DFT results

compound & space group & case & theory & remark & result & measured \\
\hline
27R-silicon carbide & - & -1% [0001] uniaxial strain & Tersoff (force field) & - & volume 10.3 Å³/atom & unstrained SiC (27-layer polytype, R3m): volume = 10.34 Å³/atom (diffraction) \\
ordered Sn$_{0.125}$Ge$_{0.75}$Si$_{0.125}$ & P3m1, trigonal & - & HSE06 & doubtful: it includes the strain energy of another functional's geometry & formation energy 0.06 eV/atom & - \\
HfGe & P21/m & - & PBEsol & - & density of states within about 0.4 eV of the Fermi level 0.343 states/eV per atom; highest zone-centre vibration of the computed cell 252.0 cm⁻¹ & - \\
Br$_2$GaI & P6$_3$/mmc, hexagonal & - & HSE06 & - & calculated band gap 1.77 eV & - \\
LiLuSTe & P3m1, trigonal & - & mBEEF & - & hole mass (harmonic mean over directions) 0.375 m_e & - \\
ordered SrLuCuSe$_{1.5}$S$_{1.5}$ & Cm, monoclinic & under uniaxial strain of +3% in the [010] direction, other dimensions fixed & r2SCAN & - & mean distance to the nearest neighbour 2.548 Å; shortest distance from Lu to its first shell of neighbours 2.685 Å; longest distance from Lu to its first shell of neighbours 3.375 Å & - \\
Ag$_2$Pd & P$\bar{3}$m1, trigonal & constrained to the PdZn$_2$ lattice & r2SCAN & - & density of states within about 0.2 eV of the Fermi level 0.286 states/eV per atom; mean Fermi velocity 9.871 10⁵ m/s & - \\
AlCo$_2$Mn & P4/mmm, tetragonal & - & PBEsol+SOC & - & density of states within about 0.2 eV of the Fermi level 0.483 states/eV per atom; largest spin moment on one atom 2.751 μB; largest orbital moment on one atom, in size 0.021 μB & - \\
calcium oxide (CaO) & P4$_2$/mnm, tetragonal & - & r2SCAN & doubtful & lowest optical phonon at the zone centre (negative if imaginary) 73.03 cm⁻¹ & - \\
stannite Ag$_2$CoS$_4$Sn & - & - & PBEsol & not the ground state; without LO-TO splitting & highest zone-center phonon frequency 315 cm-1 & - \\
Al$_3$AuCa$_3$Ge$_2$ & P$\bar{6}$2m, hexagonal & - & AM05 & - & volume 20.3 Å³/atom & - \\
Ga$_2$NiRh$_3$ & P$\bar{3}$m1, trigonal & shear strain of +0.75% between the [0001] and [11$\bar{2}$0] directions & rMS-RPBEl & - & net magnetic moment 0.29 μB/atom & - \\
Al$_4$Cr$_5$Si & P4/mmm, tetragonal & - & r2SCAN & - & formation energy -0.12 eV/atom & - \\
Ba$_2$C$_3$ & Pnnm, orthorhombic & - & r2SCAN & - & density 4.407 g/cm³; mean distance to the nearest neighbour 1.946 Å; lattice constant a 6.792 Å; lattice constant b 7.540 Å; lattice constant c 4.572 Å; mean distance from the Ba site to its 5 nearest neighbours 2.915 Å & - \\
Zn$_2$Y$_2$Cu$_2$As$_3$P & #8 & -1% biaxial strain in the (001) plane & r2SCANh+SOC & - & calculated smallest direct gap 0.404 eV; energy relative to the unstrained cell 1.644 meV/atom; mean in-plane stress, positive in tension -1.398 GPa & - \\
In3GaN3Sb & Pmm2 & - & MACE-MPA-0 (machine-learned potential) & - & formation energy 0.09 eV/atom & - \\
strontium orthotitanate (Sr$_2$TiO$_4$) & Pbam, orthorhombic & - & PBEsol & - & mean electron effective mass 1.57 m_e & - \\
FeNi$_{10}$Pt & C2/m, monoclinic & -1.6% [010] uniaxial strain & PBEsol & - & lowest optical phonon at the zone centre (negative if imaginary) 110.3 cm⁻¹ & - \\
ordered Ga$_{0.75}$Al$_{0.25}$P$_{0.5}$As$_{0.5}$ & R3m, rhombohedral & +2% isotropic strain within the (11$\bar{2}$0) plane & PBEsol & - & energy relative to the unstrained cell 8.636 meV/atom; mean in-plane stress, positive in tension 3.157 GPa & - \\
ordered Ga$_{0.25}$Al$_{0.75}$N & R3m, rhombohedral & constrained to the InAl$_3$N$_4$ lattice & LDA & - & calculated smallest direct gap 2.554 eV & Ga0.25Al0.75N (alloy, wurtzite, P63mc): band gap = 5.25 eV (film, 300 K, deep-UV photoluminescence) \\
B$_2$Ga$_3$NP$_4$ & R3m, rhombohedral & - & PBEsol & - & formation energy -0.19 eV/atom & - \\
ordered InAs$_{0.4}$Sb$_{0.6}$ & R3m, rhombohedral & +1.5% isotropic strain within the (11$\bar{2}$0) plane & r2SCAN+D4 & - & energy relative to the unstrained cell 4.076 meV/atom; mean in-plane stress, positive in tension 1.376 GPa & - \\
Cd$_3$Hg$_3$S$_4$Se$_2$ & Cm, monoclinic & - & PBEsol & without LO-TO splitting & highest zone-center phonon frequency 280 cm-1 & - \\
CCsFO$_3$Sr & P$\bar{6}$m2, hexagonal & - & PBE0 & - & calculated band gap 6.82 eV & - \\